Computed values

crystal, space group, case, experimental value, theory, remark, calculated E_gap [eV]
Mg4RhPd2Au, R-3m, -, -, DFT (r2SCAN), -, 0.00
Cs2AgAs, Cmcm, -, -, HISS+SOC, -, 1.80
MgSnN2, I-42d, -, "MgSnN2 (alloy, Fm-3m): band gap 2.3 eV", DFT-PBEsol, -, 1.03
SrYAl3Ga, R3m, -, -, hybrid DFT (HSE06), -, 0.00
Cs2CaMgAs2, P-4m2, -, -, r²SCAN0, -, 2.76
Cu3TaS3Te, R3m, +2.25% shear strain between [0001] and [1-100], -, GW (G0W0@HSE06), -, 2.76
Ca2Cu3Sb, R-3m, lattice parameters set to Ca2Pd3Sb values, -, hybrid DFT (HSE06), -, 0.00
AlGeO3, P-31m, -, -, rev-vdW-DF2, -, 3.43
laitakarite (Bi4Se3), -, -4.5% [1-100] uniaxial strain, -, SCAN+rVV10, -, 0.00
Ga6AlSb7, I-4m2, -, -, HISS, -, 1.20
MgCd3S2Se2, R3m, +2% (0001) biaxial strain, -, DFT-PBEsol, doubtful: the gap is so narrow that the bands may be crossed or inverted, 0.13
PtTe5, Cmmm, at 1.5 GPa, -, optB88-vdW, -, 0.00
YAgS2, P2/m, -, -, evGW0@r²SCAN, -, 3.33
W2Mo4RuIr, Pmmm, -, -, LAK, -, 0.00
YTiNb2Ge2, P4mm, -, -, HSEsol, -, 0.00
PtAg3Zn4, P4/mmm, -, -, hybrid DFT (HSE06), -, 0.00
AgTlSe2, R-3m, "+2.4% biaxial strain in the (11-20) plane, other dimensions held", unstrained AgTlSe2 (phase not stated): band gap 0.72 eV, mBEEF, -, 0.00
ZnHfS3, R-3c, -, -, DFT-PBEsol, -, 0.87
Cs2Na3LiAs2, Pm, -, -, CAM-B3LYP, -, 3.23
ordered Rb2Se0.5Te0.5, P4/mmm, lattice parameters set to K4SeTe values, -, evGW@r²SCAN, -, 4.22
CoPO4, C2/m, -, -, r²SCAN+rVV10, -, 2.01
Sc2RuPt, P4/mmm, +1% biaxial strain in the (100) plane, -, hybrid DFT (HSE06), -, 0.00
ordered HgBr1.5I0.5, Pmm2, -, -, r²SCAN+D3(BJ), -, 1.34
La6AsP3Se2, C2, +0.8% (100) biaxial strain, -, hybrid DFT (HSE06), -, 0.00
Mg3STe2, P-3m1, -, -, hybrid DFT (HSE06), -, 1.12
Na2HgSiS2Se2, C2, -, -, hybrid DFT (HSE06), -, 1.91
TiW2NbSi4, Pmm2, -, -, DFT (LDA), -, 0.00
Mg3AsClI2, Pm, -, -, DFT (r2SCAN), -, 2.13
Pb3Ge2Se2Te3, R3m, on the lattice of Pb3Sn2Se2Te3, -, hybrid DFT (HSE06), -, 1.22
Ge2Sn, I41/amd, -, -, WC, -, 0.00
RhCu2In, Cmmm, -, -, hybrid DFT (HSE06), -, 0.00
SrLa2Zn3, P4/mmm, lattice parameters set to CaLa2Zn3 values, -, hybrid DFT (HSE06), -, 0.00